PBEsol run on AgCu2Br4 (space group I-4), lattice fixed to that of AgCu2I4 (remark: without LO-TO splitting) finished: highest optical phonon frequency at Γ = 173 1/cm
HSE06 run on CaZnOSe (space group P63mc), lattice fixed to that of CaZnOS (remark: without LO-TO splitting) finished: highest optical phonon frequency at Γ = 645 1/cm
r²SCAN run on Rb2LaAgI6 (space group P-3m1), lattice fixed to that of Cs2LaAgI6 (remark: without LO-TO splitting) finished: highest optical phonon frequency at Γ = 146 1/cm
PBEsol run on ilmenite-type LiNbO3 (space group R-3), +1.5% shear strain between [1-100] and [11-20] (remark: without LO-TO splitting) finished: highest optical phonon frequency at Γ = 774 1/cm [experiment: unstrained LiNbO3 (R-3): highest zone-centre phonon 738 cm⁻¹ (powder, Raman scattering)]